DFT results

We ran vdW-DF3-opt2 on zinc-blende InSb (F-43m) and found that its volume per atom is 35.5 Å³ per atom. As measured, it has a volume of 34.12 Å³/atom (diffraction).

We ran DFT-PBE on zinc-blende beryllium telluride and found that its volume per atom is 22.8 Å³ per atom.

We ran r2SCAN0 on tetragonal CdMoTeO6 (cadmium telluromolybdate) (P-421m) and found that its volume per atom is 14.0 Å³ per atom. When it is measured, the volume is 14.05 Å³/atom (diffraction).

When B2 ErAu is calculated with r2SCAN+D4, the volume per atom is 21.9 Å³ per atom. Experimentally, ErAu (Pm-3m) has a volume of 21.94 Å³/atom (diffraction).

We ran r2SCANh on olivine-type Mg2GeSe4 and found that its volume per atom is 23.9 Å³ per atom.

When Sc5Ge3 (P63/mcm) is calculated with PBE+D3, the volume per atom is 19.5 Å³ per atom.

We ran HSE06+D3 on triclinic K2Mo2O7 (potassium dimolybdate) (P-1) and found that its volume per atom is 15.5 Å³ per atom. When it is measured, the volume is 15.79 Å³/atom (diffraction).

When rhombohedral AgAsSe2 (R-3m) is calculated with r2SCAN+D4, the volume per atom is 21.1 Å³ per atom. When AgAsSe2 (R-3m) is measured, the volume is 22.54 Å³/atom (diffraction).

When rock-salt cesium hydride (Fm-3m) is calculated with DFT (LDA), the volume per atom is 28.3 Å³ per atom. Measurements on it find a volume of 32.40 Å³/atom (diffraction).

When monoclinic Na2CdSnS4 (C2) is calculated with rVV10, the volume per atom is 27.0 Å³ per atom.

When tetragonal CuAlTe2 (copper aluminum ditelluride) (I-42d) is calculated with PBE0, the volume per atom is 27.6 Å³ per atom.

We ran BEEF-vdW on C15 LaPt2 and found that its volume per atom is 20.7 Å³ per atom. Experiment gives it a volume of 19.43 Å³/atom (diffraction).

When spinel CuRh2S4 (Fd-3m) is calculated with vdW-DF-cx, the volume per atom is 16.6 Å³ per atom. Measurements on it find a volume of 16.76 Å³/atom (diffraction).

When monoclinic Tl2Hg3Te4 (C2/c) is calculated with MS2, the volume per atom is 31.4 Å³ per atom. In experiments on Tl2Hg3Te4 (C2/c), the volume is 31.42 Å³/atom (293 K, diffraction).

We ran vdW-DF2 on spinel cadmium ferrite and found that its volume per atom is 12.7 Å³ per atom.

We ran r2SCANh on hcp holmium and found that its volume per atom is 32.0 Å³ per atom. Measurements on it find a volume of 31.12 Å³/atom (diffraction).

We ran DFT-PBEsol on zinc-blende mercury selenide (F-43m) and found that its volume per atom is 28.9 Å³ per atom. As measured, it has a volume of 28.07 Å³/atom (diffraction).

When monoclinic KZn4(BO3)3 (P2/c) is calculated with optB86b-vdW, the volume per atom is 12.6 Å³ per atom. As measured, it has a volume of 12.70 Å³/atom (diffraction).

When B2 PdAl is calculated with r2SCANh, the volume per atom is 14.1 Å³ per atom.

We ran BEEF-vdW on trirutile nickel tantalate and found that its volume per atom is 11.7 Å³ per atom. Experimentally, it has a volume of 11.33 Å³/atom (diffraction).

When orthorhombic BiMg2VO6 (Pnma) is calculated with PBE+U, the volume per atom is 13.7 Å³ per atom.

We ran PBE0 on monoclinic CuNb3O8 (P21/c) and found that its volume per atom is 11.8 Å³ per atom. Measurements on it find a volume of 11.67 Å³/atom (diffraction).

When body-centered cubic tungsten is calculated with DFT-r2SCAN, the volume per atom is 15.9 Å³ per atom. In the lab, it shows a volume of 15.85 Å³/atom (298 K, diffraction).

When orthorhombic Cs2Ba3(P2O7)2 (P212121) is calculated with DFT-PBE, the volume per atom is 18.5 Å³ per atom. When Cs2Ba3(P2O7)2 (P212121) is measured, the volume is 17.60 Å³/atom (296 K, diffraction).